Calculated properties

| crystal | space group | case | functional | remark | result | measured |
|---|---|---|---|---|---|---|
| TiAgAl2 | R3m | - | EAM (force field) | - | bulk modulus 83 GPa | - |
| nickel arsenide | P63/mmc | starting from the wurtzite structure | revPBE | - | relative energy E_rel (reference: P63/mmc structure) 320.7 meV/atom | - |
| ordered InSe0.75S0.25 | P3m1 | P3m1 atomic arrangement with 0% mixed pairs | LAK | doubtful: it includes the strain energy of another functional's geometry | ΔE relative to the P3m1 ordered structure (17% unlike pairs) 0.193 meV/atom | - |
| La2ScAlO6 | P4/mmm | - | DFT-PBE | doubtful | harmonic average of the effective mass of holes over crystal directions 1.175 m_0 | - |
| WTiN2 | P3m1 | - | DFT-PBEsol | - | electronic density of states at the Fermi level N(EF) 0.562 states/eV per atom | - |
| FeCoPd | Imm2 | - | EAM (force field) | - | G_Hill 50.32 GPa; Young's modulus (Voigt–Reuss–Hill average) 137.6 GPa; Poisson's ratio νH in the Hill approximation 0.367; longitudinal sound speed in the polycrystalline material 4.976 km s⁻¹; shear sound speed (polycrystalline) 2.281 km s⁻¹; Debye characteristic temperature from elastic data 328.4 K | - |
| ordered Sr0.5Ca0.5O | R-3m | - | DFT-PBE | - | G_Hill 61.89 GPa; Young's modulus (Voigt–Reuss–Hill average) 151.5 GPa; elastic constant C11 172.2 GPa; elastic constant C12 52.06 GPa; elastic constant C13 48.51 GPa | - |
| rhombohedral antimony triselenide | - | - | vdW-DF-C09 | - | E_f -0.30 eV/atom | Sb2Se3 (Pnma): formation enthalpy = -127.7 kJ/mol (298 K) |
| ordered Mg0.75Zn0.25O | Cmmm | - | DFT-PBE | - | volume 9.8 Å³/atom | - |
| platinum manganese | Pm-3m | - | DFT-PBE | not the ground state | volume 15.3 Å³/atom | MnPt (P4/mmm): volume = 13.79 Å³/atom (diffraction) |
| InYAlN3 | P21 | - | DFT-HSE06 | - | calculated lowest direct bandgap 3.364 eV | - |
| Zr6CN3 | R3 | -4.5% biaxial strain in the (0001) plane | DFT-r2SCAN | - | volume 13.9 Å³/atom | - |